Crystal, Symmetry, Case, observed, Method, Remark, Result
C40 NbSi2, -, -, "shear modulus = 153.2 GPa (single crystal, resonant ultrasound spectroscopy), Young's modulus = 362.8 GPa (single crystal, resonant ultrasound spectroscopy)", r²SCAN, -, shear modulus 152 GPa; E 357 GPa
Y3AgN, No. 221, -, -, HSE06, -, calculated E_gap 0.00 eV
Tb2Pt9Ge3, C2/c, (20-1) surface, -, r²SCAN, -, γ_surf 1.46 J/m2
AuSi, Imma, (101) surface, -, r²SCAN, -, vacuum work function 4.68 eV
GdV2O4, No. 62, -, -, r²SCAN, -, average volume per atom 10.9 Å³/atom
RhAl31Sb8As24, R3m, -, -, HSE06, -, calculated E_gap 0.80 eV
Ta2WSn, No. 131, -, -, r²SCAN, -, shear modulus 97 GPa; E 254 GPa
Mo3Se3Br(10-11), No. 148, -, -, RPBE, -, ΔE_O (RPBE) 1.03 eV; E_ads of CO (RPBE) -1.01 eV; ΔE(*O) − ΔE(*CO) (GGA-RPBE) 2.04 eV
CrB-type LaGa(0 1 0), -, -, -, r²SCAN, -, vacuum work function 2.50 eV
ordered W0.6875Mo0.3125, No. 6, -, -, BEEF-vdW, -, net magnetic moment μ 0.00 μ_B/atom
α-SrSiO3(1 0 -1), -, -, -, "band alignment (HSE06, as a correction to r2SCAN)", -, ΔEc relative to GaN (HSE06) 1.61 eV; HSE06 valence band offset (hole barrier) from GaN 1.61 eV; minimum carrier injection barrier from GaN at the lowest-energy surface in HSE06 1.61 eV
NiAl15W8O48, No. 149, -, -, HSE06, -, net magnetic moment μ 0.04 μ_B/atom
BaMnF5(1 1 0), No. 19, -, -, r2SCAN+rVV10, about 1.3 eV less on a face of like energy, depth of the conduction band minimum below the vacuum level in semilocal DFT 4.84 eV; ionization potential (semilocal DFT) 6.21 eV
Hg8Zn3MoTe12(1 1 0), No. 1, -, -, r2SCAN+rVV10, -, γ_surf 0.32 J/m2
Zn7In8Al8SnO32(1 1 0), No. 42, -, -, r²SCAN, -, valence band maximum below the vacuum level 5.02 eV
Ba6La2Ga4O15, Cc, -, -, r²SCAN, -, calculated E_gap 4.27 eV
ilmenite CdTiO3, R-3, -, "CdTiO3 (R-3): band gap = 3.98 eV (film, 125.07 nm, UV-Vis transmission), band gap = 4.0 eV (film, 151.04 nm, UV-Vis transmission)", HSE06, -, calculated minimum vertical gap between the valence and conduction bands 4.76 eV; calculated Eg^SOC 4.66 eV
La2Mn2Si2C, No. 12, -, -, r²SCAN, -, B0 76 GPa
orthorhombic LaYO3, Pnma, -, -, "HSE06 with spin-orbit coupling where it matters, at 300 K", -, electron density-of-states effective mass (HSE06) 3.49 mₑ
Ni3(AsO4)2, No. 14, -, -, r2SCAN+U, the magnetic order is undecided, net magnetic moment μ 0.15 μ_B/atom
Zr2CS MAX phase(0001), -, -, -, "RPA, on RPBE's structures", -, ΔE_ads of CO at the RPA level -2.32 eV
Cu2MgSnSe4, No. 82, -, -, "HSE06 with spin-orbit coupling where it matters, averaged at 300 K, over all directions", -, ⟨mh*⟩ (HSE06) 0.79 mₑ
AlTa2O6, P42/mnm, -, -, PBE0, -, average volume per atom 10.7 Å³/atom
Na4WO5, P-1, -, -, r2SCAN+rVV10, -, crystal elongation from the Wulff construction 1.4; ECS flatness 1.167; surface area fraction of the dominant form on the equilibrium crystal shape 20 %; area-averaged γ of the equilibrium crystal shape (ECS) 0.89 J/m2; ΔEf (5 nm particle) -2.121 eV atom⁻¹; equilibrium morphology sphericity 0.90